Computed values

Formula  Symmetry  System  Theory  Average volume per atom [Å³/atom]  expt.
cubic Laves phase CaRh2  -  -  r2SCAN meta-GGA  17.6  -
La2PtAu  Amm2  -  PET-MAD-S 1.6 (machine-learned potential)  26.3  -
Ba2MgRh  R3m  -  r2SCAN meta-GGA  40.3  -
Ca3HfZr2Sb6  Cm  -  HSE06 hybrid DFT  28.5  -
ordered Mg0.75Hg0.25Te  P-43m  uniaxial strain ε = -1.5% along [001]  HSE06 hybrid DFT  34.0  -
Mg2SnGeAs4  I-4  -  HSE06 hybrid DFT  26.2  -
K3InCl6  R-3  -  HSE06 hybrid DFT  31.7  K3InCl6 (P21/c): volume 27.65 Å³/atom (295 K, diffraction)
ordered GaP0.25As0.75  P-43m  -  HSE06 hybrid DFT  22.2  -